Computed values

Within DFT (r2SCAN), 7M-Ca₂Ta₂O₇ is found to have an electronic permittivity of 4.30. Within DFT-LDA, MnWO4 (P2/c) is found to have an electronic permittivity of 14.3. Experiment gives it an electronic permittivity of 5.59 (monoclinic wolframite-type, single crystal, along a, 10 K, polarized infrared reflectivity). orthorhombic BiTaO₄ was studied in DFT (r2SCAN), where its electronic permittivity equals 5.35. Within HSE06+D3, inverse spinel MgFe₂O₄ (Imma) (remark: D3 may have made this false) is found to have an electronic permittivity of 4.68. Within DFT (r2SCAN), BaTi4O9 (Pmmn) is found to have an electronic permittivity of 5.21. Within HSE06+D3, seligmannite (PbCuAsS₃) is found to have an electronic permittivity of 8.28. body-centered tetragonal NbO₂ (I4₁/a) (single point on the r2SCAN geometry) was studied in r2SCAN with independent particles and G0W0's gap, where its electronic permittivity equals 8.83. Experimentally, it has an electronic permittivity of 7.2 (low-temperature phase (distorted rutile), in the basal plane, 298 K, IR reflectance oscillator fit). Within r2SCAN with independent particles and HSE06's gap, α-Ge (single point on the r2SCAN geometry) is found to have an electronic permittivity of 15.3. As measured, Ge (Fd-3m) has an electronic permittivity of 16.4 (single crystal, low-frequency limit of interband (electronic) response). double perovskite Ca₂AlNbO₆ (at the r2SCAN+rVV10 geometry) was studied in DFT (r2SCAN), where its electronic permittivity equals 4.24. ilmenite NiTiO₃ (R-3) (single point on the r2SCAN geometry) was studied in hybrid DFT (HSE06) (remark: on the structure from r²SCAN), where its electronic permittivity equals 5.16. Within r2SCANh, α-SnS (Pnma) is found to have an electronic permittivity of 10.3. Measurements on it find an electronic permittivity of 19 (single crystal, along b, 300 K, oscillator fit to polarised far-infrared reflectivity). CsCl-type TlBr (Pm-3m) (at the r2SCAN+rVV10 geometry) was studied in DFT (r2SCAN), where its electronic permittivity equals 5.67. In the lab, it shows an electronic permittivity of 5.64 (low temperature). Within DFT (PBEsol), hexagonal LiIO₃ is found to have an electronic permittivity of 4.02. Experimentally, it has an electronic permittivity of 3.61 (in the basal plane, measured optical dielectric tensor). Within HSEsol, LiF (Fm-3m) is found to have an electronic permittivity of 1.99. As measured, LiF (Fm-3m) has an electronic permittivity of 1.96. Within DFT (r2SCAN), cubic AlSb (F-43m) (r2SCAN-D4 optimized structure) is found to have an electronic permittivity of 10.1. Experiment gives it an electronic permittivity of 10.24 (zincblende, from refractive index). Within DFT (PBEsol), CsCl-type CsI is found to have an electronic permittivity of 3.50. As measured, it has an electronic permittivity of 3.09 (298 K).